Relaxed structures from a DFT study of vanadium (V, which isn't a vacancy) on Ce's site in CeO2 (Fm-3m)

They can include metastable forms and reference structures, such as a clean host or a free molecule. Learned potentials proposed many of the starting structures, and made any amorphous part.

A periodic cell (Ce38O78V, charge +2, atomic moments summing to 0.9 μB), relaxed in r2SCAN:
117
Lattice="-8.1565 5.4377 8.1565 -8.1565 -8.1565 5.4377 8.1565 5.4377 8.1565" pbc="T T T"
V -0.018 -0.016 0.017
O -1.032 -1.033 1.041
Ce -2.736 0.067 2.741
O 1.343 1.352 3.924
O -1.361 -1.357 3.971
O -4.056 -4.053 4.069
O -4.085 -1.326 4.086
O -4.092 1.382 4.1
O -1.371 1.366 4.172
Ce -5.391 -5.386 5.417
Ce -2.704 -2.703 5.425
Ce -5.444 0.008 5.45
Ce -0.009 -0.002 5.438
Ce 2.688 2.702 5.402
Ce -2.745 2.721 5.47
O -7.132 -7.124 6.427
O 1.354 1.355 6.73
O -6.786 -4.184 6.79
O -4.07 -4.068 6.776
O -6.796 -1.357 6.799
O -4.079 -1.359 6.799
O -1.362 -1.362 6.804
O -4.078 1.349 6.836
O -1.367 1.356 6.834
O -6.798 1.486 6.805
O -4.221 4.078 6.802
O -1.437 4.08 6.801
O 1.295 4.076 6.792
O 3.973 4.074 6.785
O -7.136 4.435 7.139
Ce -0.006 2.726 8.142
Ce -8.236 -5.417 8.178
Ce -5.447 -2.724 8.158
Ce -8.153 0.006 8.163
Ce -2.724 -0.012 8.166
Ce -5.424 2.692 8.24
Ce -2.73 5.438 8.156
Ce 2.72 5.431 8.158
O -9.532 -4.063 9.515
O -6.82 -4.087 9.515
O -4.09 -4.11 9.502
O -6.794 -1.398 9.519
O -4.085 -1.395 9.513
O -9.511 -1.301 9.517
O -6.788 1.266 9.531
O -1.354 1.362 9.522
O 1.354 1.364 9.487
O -9.51 1.495 9.517
O -3.981 4.071 9.516
O -1.306 4.077 9.512
O 1.428 4.078 9.515
O 4.219 4.08 9.515
O -1.361 -1.358 9.626
O -4.072 1.341 9.551
O -6.586 3.868 9.727
Ce 0.019 0.043 10.828
Ce -2.742 -2.801 10.856
Ce -8.157 -2.713 10.877
Ce -10.85 0.035 10.862
Ce -5.411 -0.033 10.898
Ce -8.086 2.699 10.901
Ce -2.702 2.688 10.892
Ce 2.751 2.744 10.861
Ce -5.42 5.358 10.898
Ce 0.002 5.42 10.871
O -9.487 -1.36 12.237
O -6.736 -1.366 12.241
O -3.924 -1.376 12.241
O -12.199 -1.33 12.216
O -1.346 1.225 12.23
O -9.495 1.357 12.23
O 1.392 1.385 12.205
O -4.081 4.045 12.231
O -1.356 4.015 12.236
O 1.36 4.081 12.239
O -4.088 6.758 12.226
O -1.375 6.777 12.234
O 1.336 6.786 12.239
O -4.072 1.343 12.276
O -6.782 1.355 12.259
O -6.801 4.079 12.329
O -0.993 -1.696 12.563
Ce -8.166 -0.004 13.605
Ce -5.439 2.705 13.626
Ce 0.008 2.71 13.591
Ce -2.72 5.412 13.591
Ce -0.08 8.128 13.58
Ce -2.743 0.013 13.674
O -1.573 9.312 14.745
O -12.374 -1.353 14.943
O -9.516 1.361 14.924
O -1.35 1.432 14.946
O -1.347 4.072 14.95
O -4.079 6.798 14.932
O -9.593 -1.366 14.952
O -6.862 -1.364 14.959
O -4.183 -1.365 14.968
O -4.077 1.35 14.987
O -6.804 1.356 15.019
O -6.806 4.072 14.991
O -4.079 4.078 14.953
O -1.356 6.72 14.958
O -1.571 -1.158 15.163
Ce -2.738 8.139 16.243
Ce -10.9 -0.018 16.292
Ce -5.47 -0.004 16.344
Ce -8.163 2.715 16.324
Ce -2.715 2.743 16.316
Ce -5.435 5.445 16.296
O -9.523 1.352 17.584
O -4.085 1.38 17.686
O -6.782 4.092 17.668
O -4.073 4.087 17.67
O -4.081 6.798 17.652
O -6.802 1.356 17.808
Ce -5.393 2.737 18.992
O -6.664 4.211 20.27

A periodic cell (Ce19O40V, charge +1), relaxed in r2SCAN with forces of up to 0.18 eV/Å left:
60
Lattice="-2.7188 5.4377 8.1565 8.1565 5.4377 2.7188 -8.1565 5.4377 -2.7188" pbc="T T T"
O -4.059 4.079 -1.344
O -6.619 6.934 -1.191
Ce -2.805 2.8 0.005
Ce -5.479 5.415 -0.014
Ce -2.707 8.094 0.091
O -1.362 3.904 1.33
O 1.352 6.771 1.328
O -4.137 9.521 1.349
O -4.09 4.07 1.403
O 1.401 4.114 1.362
O -1.349 6.625 1.384
O -6.811 6.748 1.422
O -4.066 6.786 1.387
O 4.07 6.792 1.37
O 1.407 9.443 1.421
O -1.522 9.263 1.547
Ce 0.085 2.693 2.713
Ce 2.745 5.439 2.715
Ce -5.438 8.121 2.725
Ce 0.041 8.136 2.695
Ce -2.717 10.783 2.695
Ce -2.708 5.403 2.75
O 7.056 6.487 3.76
O -9.321 9.268 3.882
O -1.367 12.229 3.937
O -1.349 4.079 4.006
O 1.35 4.026 4.081
O 1.437 6.739 4.079
O -4.075 6.754 4.084
O 4.196 6.81 4.085
O -6.708 9.525 4.091
O -4.022 9.471 4.055
O -1.347 9.534 4.129
O 1.359 9.462 4.118
O -4.106 12.18 4.07
O -1.328 6.801 4.185
Ce 0.029 5.33 5.426
Ce -2.688 8.208 5.362
Ce 0.015 10.825 5.435
Ce -5.43 10.891 5.442
Ce -2.63 13.532 5.396
Ce 2.713 8.115 5.458
O -4.154 6.895 6.725
O -1.371 12.072 6.742
O 1.238 6.79 6.804
O -1.341 9.324 6.808
O 1.371 9.505 6.817
O -4.07 9.573 6.77
O -6.719 12.203 6.81
O 1.358 12.209 6.82
O -4.036 12.377 6.809
O 4.07 9.466 6.901
O -1.669 6.479 7.05
V -3.152 5.861 7.714
Ce -2.704 10.832 8.15
Ce 2.644 10.86 8.086
Ce -0.039 13.606 8.167
Ce 0.037 8.129 8.254
O 1.469 9.489 9.512
O 4.35 9.839 9.771

A periodic cell (Ce38O78V, charge -1, atomic moments summing to 1.9 μB), relaxed in r2SCAN with forces of up to 0.14 eV/Å left:
117
Lattice="-8.1565 5.4377 8.1565 -8.1565 -8.1565 5.4377 8.1565 5.4377 8.1565" pbc="T T T"
O -1.271 -1.244 1.306
Ce -2.69 -0.016 2.688
O -1.356 1.349 4.043
O -4.091 -4.098 4.076
O -4.081 -1.383 4.072
O -1.368 -1.37 4.066
O -4.07 1.345 4.071
O 1.361 1.351 4.063
Ce -5.503 -5.51 5.443
Ce -2.73 -2.744 5.431
Ce -5.433 -0.018 5.429
Ce 0 -0.01 5.436
Ce -2.72 2.713 5.428
Ce 2.728 2.702 5.434
O -6.923 -6.902 6.745
O -6.699 3.968 6.731
O -6.806 -4.131 6.795
O -4.091 -4.101 6.799
O -6.799 -1.405 6.793
O -4.078 -1.376 6.794
O -1.363 -1.369 6.8
O -6.804 1.294 6.796
O -4.073 1.343 6.785
O -1.356 1.35 6.784
O 1.362 1.35 6.792
O -4.03 4.078 6.799
O -1.335 4.065 6.798
O 1.385 4.071 6.797
O 4.123 4.076 6.796
Ce -8.153 -5.478 8.127
Ce -5.433 -2.745 8.157
Ce -8.155 -0.014 8.152
Ce -2.723 -0.009 8.159
Ce -5.451 2.719 8.153
Ce 0.012 2.709 8.159
Ce -2.718 5.429 8.153
Ce 2.724 5.431 8.155
O -9.523 -4.08 9.514
O -6.797 -4.098 9.515
O -4.08 -4.093 9.518
O -9.518 -1.351 9.517
O -6.797 -1.392 9.512
O -4.074 -1.37 9.511
O -1.357 -1.367 9.541
O -6.809 1.302 9.505
O -4.073 1.345 9.521
O -1.357 1.349 9.507
O -9.517 1.398 9.51
O 1.369 1.356 9.516
O -4.033 4.076 9.507
O -1.335 4.071 9.515
O 1.383 4.075 9.517
O 4.114 4.073 9.512
O -6.707 3.972 9.573
Ce -8.139 2.748 10.836
Ce -5.48 5.404 10.837
Ce -8.156 -2.737 10.868
Ce -2.689 -2.728 10.901
Ce -10.891 0.005 10.875
Ce -5.441 -0.014 10.867
Ce 0.002 -0.035 10.902
Ce -2.717 2.713 10.872
Ce 2.729 2.7 10.873
Ce 0 5.437 10.879
O -12.297 -1.367 12.238
O -9.54 -1.369 12.226
O -6.811 -1.368 12.234
O -4.086 -1.365 12.232
O -9.529 1.345 12.237
O 1.356 1.311 12.235
O -6.796 1.356 12.224
O -4.086 1.356 12.234
O -1.363 1.356 12.232
O -4.087 4.066 12.228
O -1.362 4.075 12.235
O 1.353 4.052 12.231
O -4.075 6.792 12.234
O -1.361 6.786 12.229
O 1.37 6.789 12.235
O -1.361 -1.365 12.306
O -6.813 4.078 12.261
V -0.237 -2.488 13.576
Ce -8.169 0 13.584
Ce -2.731 0.005 13.594
Ce -5.443 2.716 13.593
Ce -0.008 2.706 13.595
Ce -2.728 5.448 13.588
Ce 0.024 8.187 13.627
O -6.804 -1.366 14.948
O -1.348 -1.377 14.863
O -6.809 1.352 14.941
O -1.364 4.091 14.948
O -12.285 -1.374 14.95
O -9.534 -1.365 14.952
O -4.083 -1.362 14.952
O -9.522 1.352 14.961
O -4.089 1.363 14.962
O -1.37 1.362 14.957
O -6.799 4.072 14.971
O -4.08 4.081 14.953
O -4.069 6.8 14.952
O -1.357 6.85 14.953
O -1.249 9.657 15.02
Ce -10.886 -0.01 16.316
Ce -5.439 -0.011 16.315
Ce -8.16 2.714 16.316
Ce -2.728 2.719 16.322
Ce -5.426 5.44 16.32
Ce -2.659 8.213 16.313
O -6.81 1.364 17.644
O -4.091 1.345 17.678
O -9.525 1.35 17.693
O -6.795 4.079 17.699
O -4.073 4.079 17.67
O -4.068 6.8 17.674
Ce -5.479 2.689 19.07
O -6.947 3.961 20.461

A periodic cell (Ce19O40V, charge +2, atomic moments summing to 0.9 μB), relaxed in r2SCAN with forces of up to 0.15 eV/Å left:
60
Lattice="-2.7188 5.4377 8.1565 8.1565 5.4377 2.7188 -8.1565 5.4377 -2.7188" pbc="T T T"
O -4.268 4.077 -1.348
O -6.612 7.097 -1.193
Ce -2.749 2.762 -0.004
Ce -5.461 5.53 -0.012
Ce -2.771 8.1 -0.014
V -0.569 10.633 0.249
O 0.908 10.046 0.869
O -1.363 3.985 1.306
O 1.368 4.282 1.341
O -4.123 9.54 1.343
O -4.079 4.106 1.384
O -6.818 6.778 1.405
O -4.095 6.811 1.35
O -1.362 6.764 1.358
O 1.4 7.033 1.353
O -1.491 9.505 1.353
Ce 0.051 2.749 2.707
Ce -2.726 5.418 2.718
Ce 2.745 5.482 2.709
Ce -0.044 8.11 2.744
Ce -5.438 8.167 2.715
Ce -2.796 10.88 2.775
O -9.327 9.319 3.827
O 1.345 9.499 3.9
O -1.374 4.096 3.966
O 6.915 6.535 3.997
O -1.387 12.248 4.034
O 1.357 4.07 4.054
O -4.094 6.798 4.124
O -1.357 6.806 4.069
O 1.361 6.79 4.054
O 4.109 6.84 4.074
O -6.728 9.533 4.072
O -4.062 9.523 4.072
O -1.364 9.505 4.06
O -4.128 12.233 4.062
Ce -0.007 5.386 5.404
Ce -2.714 8.154 5.437
Ce 2.696 8.166 5.422
Ce -5.471 10.888 5.418
Ce -0.013 10.869 5.408
Ce -2.665 13.574 5.417
O 1.367 9.549 6.729
O -1.384 6.774 6.798
O 1.281 6.83 6.775
O -4.176 9.474 6.767
O -1.394 9.481 6.782
O -6.752 12.222 6.786
O -1.369 12.153 6.78
O 1.354 12.24 6.799
O -4.082 12.258 6.78
O 4.069 9.511 6.883
O -3.709 6.62 6.97
Ce 0.022 13.596 8.038
Ce -2.73 10.889 8.125
Ce 2.74 10.876 8.129
Ce -0.012 8.205 8.172
O 1.417 9.509 9.48
O 1.517 12.238 9.497
O 4.216 9.585 9.767

A periodic cell (Ce19O40V, charge +2, net moment 1 μB), relaxed in HSE06 with forces of up to 0.18 eV/Å left:
60
Lattice="-2.7188 5.4377 8.1565 8.1565 5.4377 2.7188 -8.1565 5.4377 -2.7188" pbc="T T T"
O -7.117 6.412 -1.74
O -4.214 6.845 -1.322
Ce -5.43 5.346 0.032
Ce -2.755 8.121 -0.046
V 0.003 10.846 0.009
Ce -2.722 2.757 0.073
O -1.019 9.874 1.029
O -6.802 6.834 1.202
O 1.318 3.852 1.342
O -4.095 4.04 1.318
O -1.339 7.01 1.336
O 3.986 4.125 1.379
O -1.362 4.271 1.403
O 1.418 6.595 1.361
O -4.09 6.751 1.441
O -3.933 9.474 1.367
O 1.619 9.212 1.61
Ce 2.751 5.405 2.737
Ce -2.718 5.494 2.744
Ce -5.44 8.146 2.709
Ce 0.066 8.133 2.728
Ce -2.748 10.967 2.722
Ce -0.081 2.746 2.766
O -1.42 9.5 3.921
O -1.348 6.784 4.047
O 1.428 4.116 4.096
O 1.332 6.812 4.087
O 3.994 6.753 4.069
O -6.942 9.471 4.066
O -4.165 9.572 4.068
O -4.076 12.29 4.076
O -1.312 4.051 4.212
O -4.081 6.866 4.21
O 1.329 9.556 4.19
O -1.371 12.201 4.177
O 6.568 7.087 4.322
O -9.854 9.887 4.416
Ce -2.721 8.26 5.336
Ce 0.052 5.442 5.398
Ce 2.71 8.165 5.445
Ce -5.479 10.851 5.429
Ce 0.003 10.927 5.422
Ce -2.794 13.569 5.449
O -1.242 6.998 6.635
O 4.104 9.588 6.711
O -1.334 9.652 6.729
O 1.375 12.188 6.719
O 1.366 6.768 6.792
O -4.034 9.308 6.799
O -6.704 9.573 6.784
O -4.126 12.043 6.805
O 1.387 9.479 6.875
O -1.381 12.434 6.855
O -3.68 6.421 7.136
Ce 2.723 10.798 8.136
Ce 0.03 8.213 8.171
Ce -2.712 10.874 8.153
Ce 0.053 13.543 8.234
O 3.824 9.22 9.283
O 1.522 12.275 9.485

A periodic cell (Ce19O40V, charge +1), relaxed in HSE06 with forces of up to 0.11 eV/Å left:
60
Lattice="-2.7188 5.4377 8.1565 8.1565 5.4377 2.7188 -8.1565 5.4377 -2.7188" pbc="T T T"
O -7.132 6.418 -1.71
O -4.231 6.828 -1.324
Ce -2.775 8.106 -0.076
V 0.003 0.002 0.001
Ce -5.433 5.354 0.021
Ce 0.001 5.438 0.001
Ce -2.705 2.737 0.067
O -1.004 9.9 1.022
O -6.797 6.852 1.207
O 1.299 3.84 1.34
O -4.095 4.029 1.313
O -1.338 7.038 1.3
O 3.973 4.12 1.365
O -1.372 4.29 1.409
O 1.408 6.587 1.374
O -4.096 6.744 1.438
O -3.924 9.463 1.359
O 1.631 9.208 1.605
Ce 2.741 5.384 2.728
Ce -2.726 5.494 2.741
Ce 0.067 8.14 2.706
Ce -5.436 8.157 2.719
Ce -2.738 10.961 2.723
Ce -0.077 2.771 2.777
O -1.393 9.486 3.925
O -1.362 6.758 3.973
O 1.438 4.132 4.099
O 3.982 6.736 4.062
O 1.313 6.848 4.097
O -6.949 9.462 4.079
O -4.156 9.57 4.06
O -4.031 12.286 4.06
O -1.324 4.048 4.234
O -4.076 6.852 4.231
O 1.343 9.578 4.176
O -1.354 12.194 4.185
O 6.553 7.108 4.35
O -9.869 9.896 4.416
Ce 0.022 5.524 5.436
Ce -2.641 8.208 5.383
Ce 2.72 8.157 5.437
Ce -5.458 10.821 5.429
Ce 0.011 10.931 5.417
Ce -2.785 13.577 5.452
O -1.112 7.108 6.527
O 4.097 9.578 6.699
O -1.345 9.728 6.749
O 1.38 12.182 6.72
O 1.458 6.737 6.815
O -4.017 9.277 6.818
O 1.379 9.466 6.844
O -6.691 9.557 6.793
O -4.126 12.024 6.785
O -1.378 12.474 6.858
O -3.74 6.417 7.152
Ce -0.014 8.175 8.092
Ce 2.717 10.79 8.136
Ce 0.057 13.543 8.234
O 3.808 9.207 9.271
O 1.515 12.265 9.482

A periodic cell (Ce19O40V, net moment 1 μB), relaxed in HSE06:
60
Lattice="-2.7188 5.4377 8.1565 8.1565 5.4377 2.7188 -8.1565 5.4377 -2.7188" pbc="T T T"
O -4.071 6.784 -1.35
O -4.071 4.092 -1.35
O -6.737 6.891 -1.266
Ce -2.776 2.767 0.001
Ce -5.495 5.438 -0.026
Ce -2.776 8.11 0.001
O -1.359 9.639 1.237
O -1.379 4.045 1.345
O 1.344 4.107 1.344
O -1.38 6.829 1.345
O 1.343 6.769 1.343
O -4.088 4.074 1.384
O 4.078 4.068 1.365
O -6.814 6.795 1.392
O -4.089 6.802 1.385
O 4.076 6.808 1.364
O -4.079 9.509 1.371
O 1.419 9.423 1.452
Ce 0.066 2.722 2.703
Ce -2.718 5.438 2.733
Ce 2.714 5.438 2.712
V 7.426 5.438 2.726
Ce -5.445 8.159 2.739
Ce 0.066 8.155 2.703
Ce -2.77 10.876 2.756
O -1.371 4.091 4.042
O 6.798 6.672 3.957
O -1.37 6.787 4.043
O -9.438 9.422 3.975
O -1.364 9.504 4.028
O -1.366 12.249 4.028
O 1.367 4.065 4.063
O -4.094 6.8 4.144
O 1.368 6.811 4.062
O 4.079 6.805 4.09
O -6.77 9.523 4.089
O -4.067 9.526 4.073
O 1.343 9.519 4.111
O -4.068 12.225 4.073
Ce -2.649 8.141 5.434
Ce -5.433 10.876 5.436
Ce -0.004 10.875 5.433
Ce -2.649 13.61 5.434
Ce -0.037 5.439 5.462
Ce 2.711 8.155 5.457
O -1.283 6.89 6.694
O 1.385 6.791 6.808
O -4.089 9.475 6.791
O -1.38 9.539 6.776
O 1.348 9.523 6.799
O -1.379 12.211 6.775
O 1.348 12.228 6.799
O -4.089 12.277 6.791
O -4.074 6.672 6.932
O 4.062 9.513 6.863
Ce -2.73 10.876 8.143
Ce 2.654 10.876 8.131
Ce -0.047 8.116 8.152
Ce -0.047 13.636 8.152
O 4.085 9.644 9.65

A periodic cell (Ce19O40V, charge -1, net moment 2 μB), relaxed in HSE06 with forces of up to 0.12 eV/Å left:
60
Lattice="-2.7188 5.4377 8.1565 8.1565 5.4377 2.7188 -8.1565 5.4377 -2.7188" pbc="T T T"
O -4.099 4.084 -1.363
O -6.82 6.805 -1.358
O -4.099 6.792 -1.363
Ce -2.717 2.697 0.001
Ce -5.483 5.438 -0.042
Ce -2.717 8.18 0.001
O -1.333 9.585 1.296
O -4.086 4.073 1.376
O -1.368 4.061 1.354
O 1.349 4.081 1.35
O 4.08 4.076 1.368
O -6.807 6.792 1.356
O -4.086 6.803 1.377
O -1.368 6.816 1.354
O 1.348 6.794 1.35
O 4.08 6.8 1.368
O -4.072 9.518 1.365
O 1.338 9.508 1.361
Ce 0.013 2.683 2.687
Ce -2.735 5.438 2.719
Ce 2.704 5.438 2.725
V 7.846 5.44 2.733
Ce -5.448 8.158 2.726
Ce 0.013 8.193 2.686
Ce -2.708 10.876 2.711
O 6.823 6.73 4.015
O -1.378 4.087 4.069
O 1.36 4.07 4.069
O -4.095 6.796 4.116
O -1.377 6.79 4.07
O 1.361 6.806 4.069
O 4.084 6.796 4.084
O -9.522 9.498 4.054
O -6.81 9.522 4.08
O -4.09 9.516 4.08
O -1.361 9.512 4.054
O 1.35 9.522 4.076
O -4.09 12.235 4.079
O -1.362 12.24 4.055
Ce 2.708 8.156 5.445
Ce -5.445 10.876 5.43
Ce -0.002 10.876 5.44
Ce -0.052 5.438 5.462
Ce -2.706 8.116 5.464
Ce -2.706 13.636 5.464
O -1.368 6.814 6.773
O 1.345 6.791 6.799
O -4.092 9.497 6.796
O -1.378 9.519 6.792
O 1.342 9.512 6.791
O 4.061 9.518 6.835
O -1.378 12.232 6.792
O 1.342 12.239 6.792
O -4.092 12.255 6.796
O -4.052 6.732 6.877
Ce -0.05 8.109 8.152
Ce -2.729 10.876 8.152
Ce 2.714 10.876 8.19
Ce -0.049 13.642 8.152
O 4.106 9.584 9.595

A periodic cell (Ce19O40V, net moment 1 μB), relaxed in HSE06 with forces of up to 0.11 eV/Å left:
60
Lattice="-2.7188 5.4377 8.1565 8.1565 5.4377 2.7188 -8.1565 5.4377 -2.7188" pbc="T T T"
O -7.145 6.425 -1.724
O -4.235 6.837 -1.312
Ce -2.76 8.114 -0.07
Ce -5.417 5.351 0.046
Ce -2.71 2.731 0.058
O -0.99 9.881 1.011
O 1.369 3.936 1.258
O -4.112 4.021 1.317
O -6.718 6.793 1.294
O -1.316 7.04 1.288
O 4.013 4.126 1.377
O -1.407 4.311 1.356
O 1.41 6.628 1.377
O -4.053 6.743 1.434
O -3.905 9.452 1.357
O 1.642 9.229 1.618
Ce -0.046 2.739 2.748
Ce 2.737 5.391 2.727
Ce -2.721 5.479 2.744
Ce -5.439 8.149 2.721
Ce 0.06 8.148 2.708
Ce -2.754 10.957 2.714
O -1.405 9.472 3.907
O -1.379 6.762 3.963
O 1.494 4.156 4.135
O 3.921 6.731 4.066
O 1.276 6.848 4.098
O -6.952 9.463 4.092
O -4.167 9.566 4.058
O -4.046 12.288 4.057
O -4.086 6.85 4.218
O 1.33 9.556 4.179
O -1.385 12.149 4.209
O -1.36 4.095 4.292
O 6.455 7.04 4.279
O -9.853 9.899 4.433
Ce 0.008 5.516 5.433
Ce 2.704 8.146 5.434
Ce -2.642 8.203 5.373
Ce -5.461 10.826 5.424
Ce 0.019 10.93 5.416
Ce -2.774 13.579 5.432
O -1.111 7.118 6.526
O 4.078 9.577 6.694
O -1.353 9.729 6.711
O 1.449 6.737 6.819
O -4.007 9.272 6.796
O -6.681 9.567 6.795
O -4.129 12.023 6.783
O 1.371 12.186 6.755
O 1.375 9.472 6.854
O -1.378 12.48 6.868
O -3.733 6.403 7.12
V -2.718 5.437 8.15
Ce -0.002 8.191 8.095
Ce 2.727 10.795 8.143
Ce -2.706 10.879 8.153
Ce 0.053 13.561 8.237
O 3.832 9.203 9.267
O 1.505 12.265 9.484

A periodic cell (Ce19O40V, charge +2, net moment 1 μB), relaxed in DD-RSH-CAM with forces of up to 0.14 eV/Å left:
60
Lattice="-2.7188 5.4377 8.1565 8.1565 5.4377 2.7188 -8.1565 5.4377 -2.7188" pbc="T T T"
O -7.125 6.403 -1.763
O -4.224 6.89 -1.289
Ce -5.438 5.337 0.037
Ce -2.743 8.127 -0.038
V -0.002 10.852 -0.001
Ce -2.724 2.764 0.065
O -1.014 9.893 1.02
O -6.795 6.861 1.166
O 1.311 3.813 1.346
O -4.113 4.012 1.294
O -1.325 7.05 1.325
O 3.987 4.172 1.392
O -1.372 4.312 1.4
O 1.415 6.558 1.373
O -3.908 9.445 1.376
O -4.09 6.719 1.471
O 1.633 9.183 1.635
Ce 2.754 5.412 2.746
Ce -2.716 5.502 2.749
Ce -5.444 8.126 2.702
Ce 0.055 8.13 2.73
Ce -2.746 10.971 2.708
Ce -0.092 2.74 2.764
O -1.448 9.452 3.9
O -1.361 6.733 4.042
O 1.458 4.144 4.099
O 3.968 6.733 4.066
O 1.302 6.842 4.103
O -6.969 9.435 4.058
O -4.193 9.595 4.066
O -4.044 12.309 4.059
O -1.289 4 4.227
O -4.095 6.894 4.235
O 1.325 9.582 4.216
O -1.362 12.153 4.179
O 6.539 7.122 4.341
O -9.862 9.913 4.408
Ce -2.739 8.274 5.316
Ce 0.078 5.425 5.388
Ce -5.489 10.845 5.431
Ce 0 10.933 5.423
Ce -2.792 13.558 5.449
Ce 2.709 8.16 5.452
O -1.197 7.044 6.613
O 4.112 9.611 6.688
O -1.328 9.692 6.732
O 1.373 12.157 6.69
O 1.4 6.736 6.807
O -4.031 9.266 6.807
O -6.706 9.617 6.781
O -4.123 12 6.791
O 1.405 9.45 6.903
O -1.39 12.488 6.866
O -3.688 6.402 7.138
Ce 2.733 10.794 8.129
Ce -2.708 10.872 8.149
Ce 0.052 8.239 8.204
Ce 0.054 13.546 8.248
O 3.801 9.188 9.259
O 1.536 12.316 9.463

A periodic cell (Ce19O40V, charge +1), relaxed in DD-RSH-CAM:
60
Lattice="-2.7188 5.4377 8.1565 8.1565 5.4377 2.7188 -8.1565 5.4377 -2.7188" pbc="T T T"
O -7.134 6.4 -1.719
O -4.242 6.875 -1.301
Ce -2.778 8.118 -0.077
V 0.002 0.002 0.001
Ce -5.434 5.347 0.024
Ce 0.001 5.439 0.001
Ce -2.708 2.745 0.055
O -0.997 9.916 1.022
O -6.788 6.878 1.185
O 1.29 3.801 1.335
O -4.11 3.997 1.289
O -1.333 7.076 1.289
O 3.969 4.171 1.377
O -1.377 4.321 1.406
O 1.406 6.556 1.379
O -3.902 9.436 1.368
O -4.102 6.716 1.464
O 1.644 9.179 1.624
Ce 2.74 5.386 2.737
Ce -2.736 5.491 2.739
Ce 0.054 8.132 2.71
Ce -5.437 8.157 2.72
Ce -2.741 10.967 2.722
Ce -0.076 2.759 2.78
O -1.416 9.44 3.914
O -1.375 6.707 3.969
O -4.006 12.317 4.046
O 1.464 4.161 4.103
O 3.966 6.708 4.058
O 1.29 6.88 4.111
O -6.971 9.437 4.07
O -4.181 9.598 4.055
O -1.301 4.002 4.244
O 1.339 9.606 4.192
O -1.342 12.144 4.189
O -4.085 6.878 4.254
O 6.534 7.136 4.362
O -9.877 9.914 4.418
Ce 0.025 5.529 5.435
Ce -2.641 8.197 5.378
Ce 2.72 8.157 5.439
Ce -5.456 10.823 5.42
Ce 0.019 10.928 5.419
Ce -2.772 13.569 5.449
O -1.094 7.136 6.514
O 4.1 9.606 6.684
O 1.384 12.154 6.695
O 1.474 6.708 6.819
O -4.006 9.239 6.823
O -6.686 9.608 6.781
O -1.34 9.758 6.753
O -4.123 11.993 6.779
O 1.393 9.435 6.868
O -1.384 12.513 6.868
O -3.739 6.4 7.16
Ce -0.009 8.183 8.104
Ce 2.716 10.785 8.133
Ce 0.061 13.555 8.234
O 3.796 9.179 9.252
O 1.526 12.313 9.459

A periodic cell (Ce19O40V, net moment 1 μB), relaxed in DD-RSH-CAM with forces of up to 0.18 eV/Å left:
60
Lattice="-2.7188 5.4377 8.1565 8.1565 5.4377 2.7188 -8.1565 5.4377 -2.7188" pbc="T T T"
O -4.063 4.093 -1.352
O -4.063 6.782 -1.353
O -6.73 6.893 -1.262
Ce -2.781 2.774 -0.001
Ce -5.494 5.438 -0.028
Ce -2.781 8.102 -0.001
O -1.367 9.637 1.238
O 1.343 4.106 1.34
O -1.374 6.828 1.35
O 1.342 6.77 1.34
O -1.373 4.046 1.35
O -4.085 4.072 1.383
O 4.073 4.072 1.363
O -6.813 6.79 1.397
O -4.086 6.805 1.383
O 4.072 6.804 1.363
O -4.082 9.511 1.369
O 1.427 9.421 1.456
Ce 0.074 2.722 2.711
Ce -2.717 5.438 2.733
Ce 2.714 5.439 2.71
V 7.39 5.438 2.724
Ce -5.447 8.16 2.735
Ce 0.074 8.155 2.711
Ce -2.777 10.876 2.759
O -1.371 4.097 4.044
O 6.79 6.673 3.958
O -1.37 6.78 4.045
O -9.435 9.421 3.974
O -1.367 9.5 4.037
O -1.368 12.253 4.038
O 1.359 4.061 4.056
O -4.091 6.805 4.138
O 1.36 6.815 4.055
O 4.075 6.803 4.089
O -6.767 9.522 4.087
O -4.068 9.527 4.069
O 1.344 9.524 4.116
O -4.069 12.224 4.069
Ce -2.642 8.144 5.43
Ce -5.434 10.876 5.43
Ce 0 10.876 5.439
Ce -2.641 13.607 5.43
Ce -0.038 5.438 5.472
Ce 2.71 8.154 5.454
O -1.28 6.891 6.693
O 1.388 6.792 6.806
O -4.083 9.476 6.788
O -1.376 9.538 6.783
O 1.35 9.525 6.802
O -1.375 12.213 6.782
O 1.35 12.227 6.803
O -4.083 12.277 6.789
O -4.082 6.675 6.928
O 4.065 9.509 6.858
Ce -2.726 10.876 8.14
Ce 2.655 10.876 8.122
Ce -0.044 8.107 8.153
Ce -0.044 13.644 8.153
O 4.076 9.64 9.646

A periodic cell (Ce19O40V, charge -1, net moment 2 μB), relaxed in DD-RSH-CAM:
60
Lattice="-2.7188 5.4377 8.1565 8.1565 5.4377 2.7188 -8.1565 5.4377 -2.7188" pbc="T T T"
O -4.099 4.085 -1.361
O -4.1 6.791 -1.362
O -6.803 6.827 -1.334
Ce -2.722 2.704 0
Ce -5.488 5.438 -0.04
Ce -2.722 8.173 0
O 1.35 4.087 1.347
O 1.349 6.787 1.347
O -1.35 9.582 1.299
O -4.086 4.071 1.381
O -1.368 4.061 1.355
O 4.086 4.078 1.366
O -6.812 6.791 1.364
O -4.086 6.805 1.382
O -1.368 6.815 1.354
O 4.085 6.798 1.366
O -4.077 9.517 1.36
O 1.356 9.485 1.386
Ce 0.02 2.688 2.688
Ce -2.731 5.438 2.721
Ce 2.704 5.438 2.721
V 7.769 5.441 2.74
Ce -5.447 8.158 2.728
Ce 0.021 8.189 2.687
Ce -2.72 10.876 2.713
O 6.806 6.733 4.018
O -9.495 9.473 4.031
O -1.378 4.092 4.07
O 1.362 4.066 4.066
O -4.089 6.798 4.119
O -1.378 6.785 4.071
O 1.363 6.809 4.066
O 4.079 6.798 4.079
O -6.801 9.522 4.084
O -4.092 9.52 4.073
O -1.364 9.51 4.05
O 1.344 9.523 4.084
O -4.093 12.231 4.073
O -1.365 12.243 4.051
Ce 2.709 8.156 5.446
Ce -5.442 10.876 5.43
Ce -0.001 10.875 5.444
Ce -0.052 5.438 5.465
Ce -2.696 8.118 5.462
Ce -2.696 13.633 5.462
O -1.341 6.838 6.751
O 1.354 6.791 6.803
O -4.089 9.496 6.793
O -1.378 9.525 6.792
O 1.347 9.515 6.789
O 4.067 9.516 6.838
O -1.378 12.224 6.791
O 1.347 12.236 6.789
O -4.09 12.257 6.794
O -4.062 6.735 6.875
Ce -2.728 10.876 8.15
Ce -0.05 8.109 8.152
Ce 2.714 10.876 8.184
Ce -0.05 13.642 8.151
O 4.096 9.581 9.593
